Simulation summary

When ordered Hg0.25Zn0.75Se0.5Te0.5 (R3m) (ε_[1-100] = -1%, uniaxial) is calculated with Stillinger-Weber (force field), the average volume per atom is 26.5 Å³/atom.

When V4CN (P-3m1) is calculated with SevenNet-l3i5 (machine-learned potential), the average volume per atom is 10.7 Å³/atom.

When ordered NaIn0.5Ga0.5Te2 (I-42m) is calculated with DFT-r2SCAN, the average volume per atom is 36.2 Å³/atom.

We ran DFT-r2SCAN on Ag2ZnPbSe4 (I-42m) (external pressure of 3 GPa) and found that its average volume per atom is 25.7 Å³/atom.

When SrCo2Sn2 (I4/mmm) is calculated with DFT-PBEsol, the average volume per atom is 20.4 Å³/atom.

When H2Cd2O3 (P-3m1) is calculated with vdW-DF-cx, the average volume per atom is 11.1 Å³/atom.

We ran DFT-HSE06 on Mg4YSc3Ir2 (Amm2) ((010) in-plane biaxial strain of -0.75%) and found that its average volume per atom is 21.5 Å³/atom.

We ran Stillinger-Weber (force field) on ordered Cd0.625Zn0.375Se0.5Te0.5 (R3m) and found that its average volume per atom is 28.5 Å³/atom.

We ran SevenNet-l3i5 (machine-learned potential) on Y3RuZn2 (P4/mmm) and found that its average volume per atom is 21.8 Å³/atom.

We ran PET-OMAD-S (machine-learned potential) on ordered In0.8Ga0.2Sb (Imm2) ((001) in-plane biaxial strain of +1.2%) and found that its average volume per atom is 33.7 Å³/atom.

When Hf5TiS6 (P-62m) ((0001) in-plane biaxial strain of +2%) is calculated with DFT (LDA), the average volume per atom is 16.4 Å³/atom.

When Rb2TlKH4 (Cmmm) is calculated with rev-vdW-DF2, the average volume per atom is 22.8 Å³/atom.

When Ba2PtCuSb2 (P-6m2) is calculated with mBEEF, the average volume per atom is 29.4 Å³/atom.

We ran optB88-vdW on K2Cd2SSe2 (C2/m) and found that its average volume per atom is 29.8 Å³/atom.

We ran MS-PBEl on TaInF6 (Fm-3m) and found that its average volume per atom is 27.1 Å³/atom.

When La3As2Sb (P-3m1) is calculated with DFT-HSE06, the average volume per atom is 31.2 Å³/atom.

When InAl2PAs2 (I-4m2) (ε_[110] = -1%, uniaxial) is calculated with TM, the average volume per atom is 23.3 Å³/atom.

When MgAuGaSe3 (Cm) is calculated with DFT-PBEsol, the average volume per atom is 24.8 Å³/atom.

When Cd3Ga3As3SeS2 (Cm) is calculated with DFT-r2SCAN, the average volume per atom is 24.4 Å³/atom.

We ran PET-OMAD-S (machine-learned potential) on SrPt3Ga4 (P4/mmm) and found that its average volume per atom is 18.8 Å³/atom.

When ScVO4 (C2/m) is calculated with r2SCAN+D3(BJ), the average volume per atom is 12.5 Å³/atom. In the lab, ScVO4 (I41/amd) shows a volume of 11.72 Å³/atom (diffraction).

When TiWGe4 (F222) is calculated with r2SCAN+SOC, the average volume per atom is 15.5 Å³/atom.

When SrAuCuGe2 (I-4m2) ((001) in-plane biaxial strain of +1.5%) is calculated with DFT-HSE06, the average volume per atom is 20.5 Å³/atom.

When YRuSi (P4/nmm) is calculated with DFT-PBEsol, the average volume per atom is 18.7 Å³/atom.

When NbN (I41md) ((001) in-plane biaxial strain of +2.4%) is calculated with CHGNet 0.3.0+D3(BJ) (machine-learned potential), the average volume per atom is 11.0 Å³/atom. In experiments on unstrained NbN (Fm-3m), the volume is 10.50 Å³/atom (diffraction).

We ran r2SCAN-L on Al4Se3Po2 (C2/m) and found that its average volume per atom is 23.8 Å³/atom.

When As2Se3 (P-3m1) ((0001) in-plane biaxial strain of +2.4%) is calculated with optB86b-vdW, the average volume per atom is 24.2 Å³/atom. When unstrained As2Se3 (P21/c) is measured, the volume is 25.93 Å³/atom (diffraction).

We ran DFT-r2SCAN on BaYTe2F (P4/mmm) and found that its average volume per atom is 31.9 Å³/atom.

When TiSnS3Te (P3m1) is calculated with SCAN+rVV10, the average volume per atom is 23.2 Å³/atom.

When MnNi2Pt9 (P-3m1) is calculated with DFT-PBEsol, the average volume per atom is 14.2 Å³/atom.

We ran r2SCAN+D3(BJ) on ordered In0.4Al0.6P0.8As0.2 (Imm2) and found that its average volume per atom is 22.6 Å³/atom.

We ran HISS on Ti2AlN (P63/mmc) (+1% uniaxial strain along [1-100]) and found that its average volume per atom is 12.8 Å³/atom.